Computed values

ZnSnAsSb (R3m) by r2SCAN (remark: without LO-TO splitting) => highest-frequency Γ mode without LO–TO splitting 232 1/cm
RbAgC2 (P4/mmm) by r2SCAN (remark: without LO-TO splitting) => highest-frequency Γ mode without LO–TO splitting 2013 1/cm; vs measured: highest zone-centre phonon 1961 cm⁻¹ (powder, Raman)